DFT results

| compound | space group | case | functional | remark | result | measured |
|---|---|---|---|---|---|---|
| trigonal Cd₃MgSe₃Te | P3m1 | +0.5% uniaxial strain along [11-20] | GLLB-SC | - | harmonic mean of the directional hole effective masses 0.471 mₑ | - |
| tetragonal GdCr₄Si₂ | P4₂/mnm | - | PBE+U | - | cell volume per atom 14.5 Å³/atom | - |
| rhombohedral Hf₄TiCN₄ | R3m | -3% biaxial strain in the (10-10) plane | DFT-PBE | - | lattice constant c 37.75 Å; crystallographic density Dx 12.52 g/cm³; mean NN distance 2.198 Å; min. Hf–1NN distance 2.182 Å; longest Hf–X distance (X = first-shell neighbor) 2.321 Å; relative change in the (101̄0) interplanar spacing 2.187 % | - |
| monoclinic TlBiSSe | C2/m | - | DFT-PBE | - | cell volume per atom 29.2 Å³/atom | - |
| rock-salt TiN | Fm3̄m | -1.2% uniaxial strain along [111] | GFN1-xTB (tight binding) | - | cell volume per atom 9.1 Å³/atom | unstrained TiN (Fm-3m): volume 9.51 Å³/atom (diffraction) |
| trigonal SrCaCu₂Sb₂ | P3̄m1 | +1% uniaxial strain along [0001] | PET-OMat-S (machine-learned potential) | - | cell volume per atom 25.1 Å³/atom | - |
| TiW2NbC4 | Pmm2 | - | DFT (LDA) | - | N(E) within ~0.2 eV of EF 0.637 states/eV per atom | - |
| hexagonal CO₂ | P6₂22 | - | DFT (LDA) | - | cell volume per atom 7.9 Å³/atom | CO2 (Pa-3): volume 14.82 Å³/atom (150 K, diffraction) |
| CsCu2Cl3 | Cmcm | - | DFT (r2SCAN) | - | calculated smallest valence-to-conduction band gap at the same k-point 2.312 eV | CsCu2Cl3 (Cmcm): optical gap 4.33 eV (film, 90 K, optical absorption) |
| BC8 Si | - | - | DFT-PBE | doubtful | elastic Debye temperature θD 635.7 K | Debye temperature 517 K (polycrystal, calorimetric, low-temperature heat capacity) |
| rhombohedral Li₈HfO₆ | R3̄ | - | DFT-PBE | - | cell volume per atom 9.0 Å³/atom | - |
| monoclinic ScSbSeTe₂ | C2/m | - | DFT (LDA) | - | formation enthalpy -0.79 eV per atom | - |